Simulation summary

According to DFT-PBEsol, Ni$_{4}$CoPd (Pmmm, #47) has a density of states N(E) averaged over approximately E$_{F}$ ± 0.2 eV of 1.321 states/eV per atom, an electron spin polarization in an energy window around E$_{F}$ of -75.20 %, a highest spin magnetic moment among all atomic sites of 1.779 μB, a spin-orbit-induced magnetic anisotropy energy (positive for an easy axis) of 0.038 meV/atom, a magnetocrystalline anisotropy energy density (positive for an easy axis) of 0.543 MJ/m³ and an orbital moment of the most magnetic element of 0.078 μB. According to DFT (LDA), CuLi$_{7}$ (Cmmm, #65) has a density of states N(E) averaged over approximately E$_{F}$ ± 0.2 eV of 0.393 states/eV per atom. In experiments on S (Fddd) at ambient pressure, the band gap is 2.6 eV (300 K). At the DFT (r2SCAN) level, S (Cmcm, #63) (under 1.5 GPa) shows a calculated band gap of 1.35 eV. According to MS2, MgZnS2 (Pmc21) (-1.2% uniaxial strain along [010]) has a harmonic average of the effective mass of holes over crystal directions of 0.750 m_0. According to SevenNet-l3i5 (machine-learned potential), Zn2CoSn (P63/mmc) has a cell volume per atom of 15.7 Å^3/atom. At the PBEsol0 level, ZnHg$_{2}$PbSe$_{4}$ (R3m, #160) (using the PbHg$_{2}$ZnS$_{4}$ cell parameters) shows a calculated lowest direct band-gap energy E$_{dir}$ of 1.878 eV. At the DFT-PBEsol level, ZnMnIn$_{2}$F$_{6}$ (Fm$\bar{3}$m, #225) shows a bulk modulus K of 80 GPa. According to r2SCAN-L, BaAu2As2 (P21/m) has a density of states N(E) averaged over approximately E$_{F}$ ± 0.2 eV of 0.408 states/eV per atom. According to MACE-MPA-0 (machine-learned potential), zircon VScO$_{4}$ ((110) in-plane biaxial strain of -3%) has a strain energy per atom of 15.45 meV/atom and a mean in-plane normal stress in the tension-positive convention of -6.908 GPa. According to hybrid DFT (HSE06), AuRhTa$_{12}$Sb$_{2}$ (Pmm2, #25) ((001) in-plane biaxial strain of +0.8%) has a density of states N(E) averaged over approximately E$_{F}$ ± 0.4 eV of 0.582 states/eV per atom, a strain energy per atom of 3.321 meV/atom and a mean in-plane normal stress in the tension-positive convention of 3.623 GPa. At the DFT-PBEsol level, HgAgLiSiS$_{4}$ (Pc, #7) (using the LiAgHgSiSe$_{4}$ cell parameters) shows a calculated lowest direct band-gap energy E$_{dir}$ of 0.948 eV. According to HSE03, Ni$_{10}$Pd$_{4}$CoFe (C2/m, #12) has a net spin moment of 0.91 μ_B/atom. According to hybrid DFT (HSE06), NaLiCa2Br6 (R3) has a calculated band gap of 5.85 eV. According to DFT-PBEsol, ordered Tl$_{2}$Se$_{2.5}$Te$_{0.5}$ (I4/m, #87) has a density of states N(E) averaged over approximately E$_{F}$ ± 0.2 eV of 0.515 states/eV per atom. Experiment gives SnS (Pnma) a formation enthalpy of -100 kJ/mol (298 K). At the rev-vdW-DF2 level, SnS (P4/nmm, #129) (optimized starting from the Cmca phase) shows a heat of formation of -0.47 eV/atom. According to DFT-PBEsol, PtNi$_{2}$ (P$\bar{3}$m1, #164) (using the Ir$_{2}$Pt cell parameters) has an average nearest-neighbor distance of 2.630 Å and a mean distance between the nickel site and the 12 closest atoms of 2.712 Å. According to HISS+SOC, Ni$_{3}$IrCa$_{2}$P$_{4}$ (P$\bar{4}$m2, #115) (under 4 GPa) has a calculated band gap of 0.00 eV. As measured, CrI2 (Cmc21) has an ordered moment of 2.95 μB (for Cr, 8 K, time-of-flight neutron powder diffraction). According to DFT (r2SCAN), orthorhombic CrI$_{2}$ has a highest spin magnetic moment among all atomic sites of 3.541 μB. According to DFT-PBEsol, Ni$_{4}$Zr$_{3}$Ge$_{4}$ (Immm, #71) ((001) in-plane biaxial strain of -2.4%) has a cell volume per atom of 14.3 Å^3/atom. At the DFT-PBEsol level, W$_{3}$SnSe$_{5}$Te$_{3}$ (P3m1, #156) shows a density of states N(E) averaged over approximately E$_{F}$ ± 0.4 eV of 0.483 states/eV per atom. According to DFT (r2SCAN), AuCu$_{2}$Y$_{3}$ (P4/mmm, #123) has a density of states N(E) averaged over approximately E$_{F}$ ± 0.2 eV of 0.527 states/eV per atom. According to DFT (r2SCAN), Fe$_{3}$MnN$_{4}$ (Pc, #7) has a cell volume per atom of 9.4 Å^3/atom. At the DFT-PBEsol level, Co$_{3}$MoSi$_{4}$ (R3, #146) shows a cell volume per atom of 11.7 Å^3/atom. Experimentally, BiO2 (C2/c) has an optical gap of 2.0 eV (at an unstated temperature). At the evGW0@r2SCAN level, BiO$_{2}$ (C2/c, #15) shows a calculated band gap of 2.47 eV.